Computed values

- Ba1 Fe1 Mn1 O8 P2 (R3): CHGNet 0.3.0 (machine-learned potential) (remark: not the ground state) elastic constant C44 18.60 GPa, Poisson's ratio (Hill) 0.304, longitudinal wave velocity of the polycrystalline aggregate 4.101 km/s, isotropic aggregate V_S 2.178 km/s, θ_D^el 307.1 K
- Ge1 Si10 Sn1 (P3m1): PBEsol elastic constant C44 46.93 GPa, Poisson's ratio (Hill) 0.254, estimated Vickers hardness (empirical correlation) 7.471 GPa, longitudinal wave velocity of the polycrystalline aggregate 6.992 km/s, isotropic aggregate V_S 4.014 km/s, θ_D^el 479.0 K
- ordered CdS0.8Te0.2 (I-4): Stillinger-Weber (force field) elastic constant C44 40.24 GPa, Poisson's ratio (Hill) 0.242, longitudinal wave velocity of the polycrystalline aggregate 4.506 km/s, isotropic aggregate V_S 2.628 km/s, θ_D^el 291.2 K
- Ti2RuC (P63/mmc): PET-OMat-S (machine-learned potential) elastic constant C44 31.03 GPa, Poisson's ratio (Hill) 0.361, longitudinal wave velocity of the polycrystalline aggregate 6.401 km/s, isotropic aggregate V_S 2.984 km/s, θ_D^el 427.7 K
- LaCoPtSi2 (P4/nmm): SevenNet-l3i5 (machine-learned potential) elastic constant C44 44.17 GPa, Poisson's ratio (Hill) 0.368, longitudinal wave velocity of the polycrystalline aggregate 4.610 km/s, isotropic aggregate V_S 2.104 km/s, θ_D^el 273.3 K
- Lu2Pd3ZnSi4 (P-4m2): HSE06 elastic constant C44 52.92 GPa, Poisson's ratio (Hill) 0.352, longitudinal wave velocity of the polycrystalline aggregate 4.765 km/s, isotropic aggregate V_S 2.275 km/s, θ_D^el 298.4 K
- Co2 Mn1 Pd2 (I4mm): PET-OMat-S (machine-learned potential) elastic constant C44 89.68 GPa, Poisson's ratio (Hill) 0.331, longitudinal wave velocity of the polycrystalline aggregate 4.967 km/s, isotropic aggregate V_S 2.499 km/s, θ_D^el 352.3 K
- tungsten (Im-3m): r2SCAN elastic constant C44 151.9 GPa, Poisson's ratio (Hill) 0.285, longitudinal wave velocity of the polycrystalline aggregate 5.279 km/s, isotropic aggregate V_S 2.896 km/s, θ_D^el 382.2 K [experiment: C44 = 160.6 GPa (bcc, 298 K), Poisson's ratio = 0.28 (bcc), longitudinal speed of sound = 5221 m/s (293 K), transverse speed of sound = 2887 m/s, or 2.887 km/s (293 K), Debye temperature = 383 K (calorimetric, low-temperature limit)]
- Ag4CuCl5 (R3m): MACE-MPA-0 (machine-learned potential) elastic constant C44 2.48 GPa, Poisson's ratio (Hill) 0.450, longitudinal wave velocity of the polycrystalline aggregate 2.885 km/s, isotropic aggregate V_S 0.872 km/s, θ_D^el 99.71 K
- magnesium orthogermanate (P-3m1): SevenNet-l3i5+D3(BJ) (machine-learned potential) elastic constant C44 62.82 GPa, Poisson's ratio (Hill) 0.264, longitudinal wave velocity of the polycrystalline aggregate 7.135 km/s, isotropic aggregate V_S 4.038 km/s, θ_D^el 599.9 K [experiment: Mg2GeO4 (Pnma): transverse speed of sound = 4.22 km/s (polycrystal, 98.3% dense, 293 K, ultrasonic); Mg2GeO4 (olivine structure, Pnma): longitudinal speed of sound = 7.4 km/s (polycrystal, bulk density 3.97 g/cm3)]
- ZrMoNi2Si4 (P4mm): PET-OMat-S (machine-learned potential) elastic constant C44 111.9 GPa, Poisson's ratio (Hill) 0.289, longitudinal wave velocity of the polycrystalline aggregate 6.429 km/s, isotropic aggregate V_S 3.502 km/s, θ_D^el 480.4 K
- Ag1 Co3 Ir1 (R3m): SevenNet-l3i5 (machine-learned potential) elastic constant C44 56.30 GPa, Poisson's ratio (Hill) 0.329, longitudinal wave velocity of the polycrystalline aggregate 4.895 km/s, isotropic aggregate V_S 2.472 km/s, θ_D^el 348.1 K
- Cu5 Pt3 (I-4m2): PET-OMat-S (machine-learned potential) elastic constant C44 83.10 GPa, Poisson's ratio (Hill) 0.356, longitudinal wave velocity of the polycrystalline aggregate 4.269 km/s, isotropic aggregate V_S 2.020 km/s, θ_D^el 285.3 K
- Ti2FeIr2PdZn2 (P-4m2): PET-OMat-S (machine-learned potential) elastic constant C44 103.3 GPa, Poisson's ratio (Hill) 0.326, longitudinal wave velocity of the polycrystalline aggregate 5.051 km/s, isotropic aggregate V_S 2.565 km/s, θ_D^el 354.8 K
- N3 Sc1 Ti2 (P-3m1): PET-OMAD-S (machine-learned potential) elastic constant C44 198.7 GPa, Poisson's ratio (Hill) 0.203, longitudinal wave velocity of the polycrystalline aggregate 9.576 km/s, isotropic aggregate V_S 5.846 km/s, θ_D^el 898.2 K
- Al3 As4 In4 Sb3 (R3m): PET-OMAD-S (machine-learned potential) elastic constant C44 22.06 GPa, Poisson's ratio (Hill) 0.293, estimated Vickers hardness (empirical correlation) 3.732 GPa, longitudinal wave velocity of the polycrystalline aggregate 4.103 km/s, isotropic aggregate V_S 2.220 km/s, θ_D^el 241.4 K
- Ta4NbMo5 (P4/mmm): SevenNet-l3i5 (machine-learned potential) elastic constant C44 52.69 GPa, Poisson's ratio (Hill) 0.396, longitudinal wave velocity of the polycrystalline aggregate 4.842 km/s, isotropic aggregate V_S 2.012 km/s, θ_D^el 263.8 K
- MgV3Fe8 (R3m): MACE-MPA-0 (machine-learned potential) elastic constant C44 66.08 GPa, Poisson's ratio (Hill) 0.290, longitudinal wave velocity of the polycrystalline aggregate 5.972 km/s, isotropic aggregate V_S 3.246 km/s, θ_D^el 464.8 K
- As1 Ni1 Zn1 (F-43m): optB88-vdW elastic constant C44 36.88 GPa, Poisson's ratio (Hill) 0.357, longitudinal wave velocity of the polycrystalline aggregate 4.659 km/s, isotropic aggregate V_S 2.197 km/s, θ_D^el 294.9 K
- Au1 Cu7 (P-6m2): SevenNet-l3i5 (machine-learned potential) elastic constant C44 32.57 GPa, Poisson's ratio (Hill) 0.404, longitudinal wave velocity of the polycrystalline aggregate 4.343 km/s, isotropic aggregate V_S 1.747 km/s, θ_D^el 252.4 K
- Cu3 Ta1 Zr2 (P4/mmm): EAM (force field) elastic constant C44 71.76 GPa, Poisson's ratio (Hill) 0.346
- Ge4 Ni1 Pd2 (R-3m): SevenNet-l3i5 (machine-learned potential) elastic constant C44 29.79 GPa, Poisson's ratio (Hill) 0.424, longitudinal wave velocity of the polycrystalline aggregate 4.030 km/s, isotropic aggregate V_S 1.464 km/s, θ_D^el 194.1 K
- Cu1 Ga2 Mn1 Pt2 Ti2 (P-4m2): MACE-MPA-0 (machine-learned potential) elastic constant C44 65.80 GPa, Poisson's ratio (Hill) 0.364, longitudinal wave velocity of the polycrystalline aggregate 4.428 km/s, isotropic aggregate V_S 2.046 km/s, θ_D^el 281.4 K
- C1 Mo2 N1 Nb2 (P3m1): MACE-MPA-0 (machine-learned potential) elastic constant C44 58.09 GPa, Poisson's ratio (Hill) 0.361, longitudinal wave velocity of the polycrystalline aggregate 6.709 km/s, isotropic aggregate V_S 3.128 km/s, θ_D^el 444.3 K